Calculated properties

Compound	Symmetry	System	Functional	Remark	Result	experimental value
lithium tantalate	P-1	temperature: 300 K	r2SCAN	-	lattice thermal conductivity 5.6 W/(m K); isotopically pure lattice thermal conductivity 5.6 W/(m K); lattice thermal conductivity in 100 nm grains 3.9 W/(m K); lattice thermal diffusivity 2.2 mm²/s; isochoric heat capacity 2.51 MJ/(m³ K); heat capacity weighted anharmonic linewidth percent of frequency 3.9	LiTaO3 (R3c): thermal conductivity = 4.04 W/(m K) (congruent, 48.5% Li/(Li+Ta), bulk)
Ga2Sr2S5	Pbca	temperature: 300 K	r2SCAN	-	lattice thermal conductivity (a) 1.7 W/(m K); lattice thermal conductivity (b) 1.3 W/(m K); lattice thermal conductivity (c) 1.7 W/(m K)	-
BiZrTaO6	P-31c	at 300 K	r2SCAN	-	lattice thermal conductivity (a) 1.6 W/(m K); lattice thermal conductivity (b) 1.6 W/(m K); lattice thermal conductivity (c) 1.4 W/(m K)	-
niobium iron antimonide half-Heusler	-	temperature: 300 K	r2SCAN	-	lattice thermal conductivity 31 W/(m K); isotopically pure lattice thermal conductivity 31 W/(m K); lattice thermal conductivity in 100 nm grains 18 W/(m K); lattice thermal diffusivity 14 mm²/s; isochoric heat capacity 2.19 MJ/(m³ K); heat capacity weighted anharmonic linewidth percent of frequency 0.48	thermal conductivity = 14 W/(m K) (polycrystal, 295 K, laser flash)
CaSr2P2	Cmc21	temperature: 300 K	r2SCAN+rVV10	-	lattice thermal conductivity (a) 2.4 W/(m K); lattice thermal conductivity (b) 1.8 W/(m K); lattice thermal conductivity (c) 1.8 W/(m K)	-
B2 CoFe	-	temperature: 600 K	r2SCAN	metallic, and in good metals electrons carry most of the heat; by PBEsol, their part is 310 W/(m K) at 300 K; the lattice part leaves out scattering by electrons, so may be too high	lattice thermal conductivity 43 W/(m K); isotopically pure lattice thermal conductivity 43 W/(m K); lattice thermal conductivity in 100 nm grains 32 W/(m K); lattice thermal diffusivity 12 mm²/s; isochoric heat capacity 3.53 MJ/(m³ K); heat capacity weighted anharmonic linewidth percent of frequency 0.49	-
Y2Pd2O7	Fd-3m	at 300 K	r2SCAN	-	lattice thermal conductivity 15 W/(m K); isotopically pure lattice thermal conductivity 15 W/(m K); lattice thermal conductivity in 100 nm grains 6.5 W/(m K); lattice thermal diffusivity 5.6 mm²/s; isochoric heat capacity 2.62 MJ/(m³ K); heat capacity weighted anharmonic linewidth percent of frequency 1.5	-
RhNiAsO6	P-31c	temperature: 300 K	r2SCAN+U	-	lattice thermal conductivity (a) 17 W/(m K); lattice thermal conductivity (b) 17 W/(m K); lattice thermal conductivity (c) 9.4 W/(m K)	-
MoVAlO6	P42nm	temperature: 600 K	r2SCAN+U	-	lattice thermal conductivity 3.9 W/(m K); isotopically pure lattice thermal conductivity 3.9 W/(m K); lattice thermal conductivity in 100 nm grains 3.3 W/(m K); lattice thermal diffusivity 1.0 mm²/s; isochoric heat capacity 3.79 MJ/(m³ K); heat capacity weighted anharmonic linewidth percent of frequency 7.8	-
AlInTeO6	P-31c	temperature: 300 K	r2SCAN	-	lattice thermal conductivity 16 W/(m K); isotopically pure lattice thermal conductivity 16 W/(m K); lattice thermal conductivity in 100 nm grains 8.7 W/(m K); lattice thermal diffusivity 6.0 mm²/s; isochoric heat capacity 2.62 MJ/(m³ K); heat capacity weighted anharmonic linewidth percent of frequency 0.79	-
wolframite indium niobate	-	temperature: 300 K	r2SCAN	-	lattice thermal conductivity 9.8 W/(m K); isotopically pure lattice thermal conductivity 9.8 W/(m K); lattice thermal conductivity in 100 nm grains 6.3 W/(m K); lattice thermal diffusivity 3.7 mm²/s; isochoric heat capacity 2.61 MJ/(m³ K); heat capacity weighted anharmonic linewidth percent of frequency 1.7	-
MnMgKCl6	C2/c	temperature: 300 K	r2SCAN+U+rVV10	-	lattice thermal conductivity (a) 1.1 W/(m K); lattice thermal conductivity (b) 0.90 W/(m K); lattice thermal conductivity (c) 0.53 W/(m K)	-
Al2Ga2Bi2O9	Pbam	temperature: 300 K	r2SCAN	-	lattice thermal conductivity 6.4 W/(m K); isotopically pure lattice thermal conductivity 6.5 W/(m K); lattice thermal conductivity in 100 nm grains 3.8 W/(m K); lattice thermal diffusivity 2.6 mm²/s; isochoric heat capacity 2.44 MJ/(m³ K); heat capacity weighted anharmonic linewidth percent of frequency 1.6	-
LaCaAsSe	R3m	temperature: 300 K	r2SCAN+rVV10	-	lattice thermal conductivity 6.8 W/(m K); isotopically pure lattice thermal conductivity 7.0 W/(m K); lattice thermal conductivity in 100 nm grains 4.6 W/(m K); lattice thermal diffusivity 4.8 mm²/s; isochoric heat capacity 1.42 MJ/(m³ K); heat capacity weighted anharmonic linewidth percent of frequency 0.73	-
Mn11Pd21	P4/mmm	at 600 K	r2SCAN	metallic, and in good metals electrons carry most of the heat; the lattice part leaves out scattering by electrons, so may be too high	lattice thermal conductivity 2.2 W/(m K); isotopically pure lattice thermal conductivity 2.2 W/(m K); lattice thermal conductivity in 100 nm grains 2.0 W/(m K); lattice thermal diffusivity 0.81 mm²/s; isochoric heat capacity 2.76 MJ/(m³ K); heat capacity weighted anharmonic linewidth percent of frequency 3.9	-
Pb2Ti4O9F2	C2/m	at 300 K	r2SCAN	-	lattice thermal conductivity 2.0 W/(m K); isotopically pure lattice thermal conductivity 2.0 W/(m K); lattice thermal conductivity in 100 nm grains 1.9 W/(m K); lattice thermal diffusivity 0.77 mm²/s; isochoric heat capacity 2.64 MJ/(m³ K); heat capacity weighted anharmonic linewidth percent of frequency 5.4	-
Ca2BiSbO6	R3	at 600 K	r2SCAN	-	lattice thermal conductivity 2.0 W/(m K); isotopically pure lattice thermal conductivity 2.0 W/(m K); lattice thermal conductivity in 100 nm grains 1.7 W/(m K); lattice thermal diffusivity 0.73 mm²/s; isochoric heat capacity 2.75 MJ/(m³ K); heat capacity weighted anharmonic linewidth percent of frequency 6.1	-
NiMg2O4	Imma	temperature: 300 K	r2SCAN+U	-	lattice thermal conductivity 31 W/(m K); isotopically pure lattice thermal conductivity 32 W/(m K); lattice thermal conductivity in 100 nm grains 16 W/(m K); lattice thermal diffusivity 11 mm²/s; isochoric heat capacity 2.90 MJ/(m³ K); heat capacity weighted anharmonic linewidth percent of frequency 0.66	-
CaGe2NbO7	C2	temperature: 300 K	r2SCAN	-	lattice thermal conductivity (a) 2.0 W/(m K); lattice thermal conductivity (b) 1.5 W/(m K); lattice thermal conductivity (c) 2.1 W/(m K)	-
ZrCaK2Se4	P2/m	temperature: 300 K	r2SCAN+rVV10	-	lattice thermal conductivity (a) 2.8 W/(m K); lattice thermal conductivity (b) 3.7 W/(m K); lattice thermal conductivity (c) 2.2 W/(m K)	-
CdAs2	Pna21	at 600 K	r2SCAN+rVV10	-	lattice thermal conductivity 2.0 W/(m K); isotopically pure lattice thermal conductivity 2.0 W/(m K); lattice thermal conductivity in 100 nm grains 1.2 W/(m K); lattice thermal diffusivity 1.4 mm²/s; isochoric heat capacity 1.51 MJ/(m³ K); heat capacity weighted anharmonic linewidth percent of frequency 3.6	-
2H delafossite cuprous chromite	-	temperature: 600 K	r2SCAN+U	-	lattice thermal conductivity (a) 24 W/(m K); lattice thermal conductivity (b) 24 W/(m K); lattice thermal conductivity (c) 34 W/(m K)	-
Ga2MnSe2S2	P1	temperature: 300 K	r2SCAN	-	lattice thermal conductivity 8.4 W/(m K); isotopically pure lattice thermal conductivity 8.6 W/(m K); lattice thermal conductivity in 100 nm grains 4.0 W/(m K); lattice thermal diffusivity 5.2 mm²/s; isochoric heat capacity 1.62 MJ/(m³ K); heat capacity weighted anharmonic linewidth percent of frequency 1.1	-
Mg5CdO6	C2/m	at 600 K	r2SCAN	-	lattice thermal conductivity (a) 4.8 W/(m K); lattice thermal conductivity (b) 4.2 W/(m K); lattice thermal conductivity (c) 5.0 W/(m K)	-